* HfRh (P4/mmm), on the lattice of TiRh: r²SCAN bulk modulus 341 GPa
* CeIrCoSi2 (I-4m2): rMS-RPBEl atomic volume 16 Å3/atom
* LaPtPdIn2 (P4/nmm), +2.25% shear strain between [110] and [001]: GGA-PBEsol (remark: doubtful) DOS near E_F (about ±0.2 eV) 0.683 states/eV per atom, shear stress 0.650 GPa
* BaCuBiS3 (P2_1/m): HSE calculated direct band gap 1.892 eV
* Y2AsTe (R-3m): HSE (remark: without LO-TO splitting) highest-frequency Γ mode without LO–TO splitting 212 cm^-1
* Mn3Ir (I4/mmm): vdW-DF2 magnetic moment per atom 0.3 μB per atom
* Sc4Ti2N (I4/mmm): r²SCAN atomic volume 21 Å3/atom
* Pt3In (I4/mmm), +2.4% uniaxial strain along [110], other dimensions held: WC DOS near E_F (about ±0.2 eV) 0.922 states/eV per atom, ⟨v_F⟩ 3.233 10⁵ m/s
* C6H12N3OP (R3m), at 8 GPa: HSE06+D3 atomic volume 6 Å3/atom [experimental value: C6H12N3OP (R3m) at ambient pressure: volume 7.89 Å³/atom (diffraction)]
* Fe3Co3Ni4 (P3m1): HSE magnetic moment per atom 1.7 μB per atom [experimental value: Fe3Co3Ni4 (alloy, Fm-3m): saturation moment per atom 1.459 μB (saturation magnetisation from 60-300 K extrapolated to 0 K)]
* NiAu7 (I4/mmm): PBEsol+DMFT max. long-lived d moment (PM state) 0.520 μB, largest instantaneous d-shell moment m_inst 0.998 μB, quasi-particle mass in units of the bare band mass 1.899
* YAu2Al (Fm-3m): GGA-PBEsol DOS near E_F (about ±0.2 eV) 0.417 states/eV per atom, elastic stiffness c11 138.4 GPa, elastic stiffness c12 102.5 GPa, elastic stiffness c44 -2.90 GPa